Calculated properties

PBEsol gives In4AlSb5 in I-4m2, tetragonal (sheared by +0.75% between the [110] and [001] axes) (remark: without LO-TO splitting) a highest Γ-point phonon frequency of 299 cm-1.
PBEsol gives Mg2ScPd3 in P4/mmm, tetragonal a lowest q = 0 optical phonon frequency ν_opt (minus sign if imaginary) of 90.02 cm-1.
r²SCAN gives In3Ga2P4Sb in Cm (+1.5% shear strain between [100] and [010]) a lowest q = 0 optical phonon frequency ν_opt (minus sign if imaginary) of 58.97 cm-1.
PBEsol gives Lu3GaSiGe3O14 in C2/m, monoclinic a V/N of 10.2 Å³/atom.
BEEF-vdW predicts that Ba2SrCa3As6 in R32, rhombohedral has a K_0 of 38 GPa.
SevenNet-l3i5 (machine-learned potential) gives BaMgHg2Al2 in P-3m1, trigonal a V/N of 25.8 Å³/atom.
HSE06 predicts that Hf2WPd in Cmmm, orthorhombic has a V/N of 18.3 Å³/atom.
r2SCAN+D3(BJ)+SOC gives AlPt2In in Cmcm, orthorhombic a V/N of 17.2 Å³/atom.
GFN1-xTB (tight binding) gives 2H-NbS2 in P63/mmc, hexagonal ((0001) biaxial strain, ε = +1.2%) (remark: doubtful: it relaxed to a cell whose proportions differ from the given one's by over 8%; without LO-TO splitting) a highest Γ-point phonon frequency of 339 cm-1. As measured, unstrained NbS2 (3-layer polytype, R3m) has a highest zone-centre phonon of 450 cm⁻¹ (Raman spectroscopy).
rVV10 predicts that HfTiSe4 in P2/m, monoclinic (4 GPa) has a calculated bandgap of 0.00 eV.
MS-PBEl predicts that ScSe in F-43m, cubic has a calculated bandgap of 0.00 eV.
DD-RSH-CAM predicts that rhombohedral perovskite BiAlO3 ((11-20) biaxial strain, ε = +1.6%) has a calculated bandgap of 5.07 eV.
TASK predicts that Sr4AsSe2I in P2/m, monoclinic has an electron effective mass of 0.42 mₑ.
r2SCAN+D3(BJ) gives Sb4S3SeTe2 in R3m, rhombohedral (sheared by +5.4% between the [11-20] and [1-100] axes) a lowest q = 0 optical phonon frequency ν_opt (minus sign if imaginary) of 15.12 cm-1.
HSE06 predicts that Zr4PdAg in Cmmm, orthorhombic has a V/N of 20.7 Å³/atom.
r2SCAN+D3(BJ) predicts that Ag2HgGeS3Te in Cm, monoclinic has a formation energy of -0.27 eV/atom.
PET-OMat-S (machine-learned potential) gives Mg2Hg2S3Se in P3m1, trigonal a Voigt–Reuss–Hill shear modulus of 16.89 GPa, a Hill-averaged Young's modulus of 45.41 GPa, a single-crystal elastic constant C11 of 72.26 GPa, a single-crystal elastic constant C12 of 40.26 GPa, a single-crystal elastic constant C13 of 33.52 GPa and a single-crystal elastic constant C33 of 79.33 GPa.
SCAN+rVV10 gives BaZnS2O8 in R-3, rhombohedral a V/N of 12.3 Å³/atom.
evGW@r2SCAN gives beta-cristobalite SiO2 in I-42d, tetragonal (+4.5% biaxial strain parallel to (110), zero out-of-plane strain) a calculated lowest direct bandgap of 9.666 eV. In experiments on unstrained SiO2 (P42/mnm), the optical gap is 8.75 eV (single crystal, 290 K, optical absorption threshold).
PBEsol predicts that Ag2InSn in Amm2, orthorhombic has a lowest q = 0 optical phonon frequency ν_opt (minus sign if imaginary) of 57.12 cm-1.
SevenNet-l3i5 (machine-learned potential) predicts that IrNi5 in Cmmm (-2.25% biaxial strain in the (010) plane, other dimensions held) has a lowest q = 0 optical phonon frequency ν_opt (minus sign if imaginary) of 140.6 cm-1.
r²SCAN predicts that CaLaPd2As2 in P-3m1 (+1.2% uniaxial strain along [11-20]) (remark: without LO-TO splitting) has a highest Γ-point phonon frequency of 219 cm-1.
HSE03 predicts that B2 FeSi (6 GPa) has a V/N of 9.8 Å³/atom.
rVV10 predicts that Zr2SSe3 in P-1, triclinic (remark: doubtful) has an electron effective mass of 0.41 mₑ.
r2SCAN+rVV10 predicts that ScGe2BiSe5 in P3m1, trigonal (remark: without LO-TO splitting) has a highest Γ-point phonon frequency of 280 cm-1.
LDA predicts that K2Te in P4/nmm, tetragonal has a calculated bandgap of 1.83 eV.
r²SCAN predicts that RuRhAl2 in Fm-3m, cubic (with the lattice vectors of RuNiAl2) has a room-temperature resistivity of 2.3 μΩ cm.
PET-MAD-S 1.6 (machine-learned potential) predicts that W2MoSi in Ama2, orthorhombic has a formation energy of -0.14 eV/atom.
PET-MAD-S 1.6 (machine-learned potential) predicts that AuSbO4 in I-4 (remark: without LO-TO splitting) has a highest Γ-point phonon frequency of 734 cm-1.
PBEsol predicts that InB2AlSb4 in R3m, rhombohedral has a V/N of 24.3 Å³/atom.
PET-OMat-S (machine-learned potential) gives BaMg2S3 in P-3m1, trigonal a lowest q = 0 optical phonon frequency ν_opt (minus sign if imaginary) of 80.98 cm-1.
HSE06 gives AlIn3P2AsSb in P1, triclinic (uniaxial strain ∥ [010]: -1%) a lowest q = 0 optical phonon frequency ν_opt (minus sign if imaginary) of 62.13 cm-1.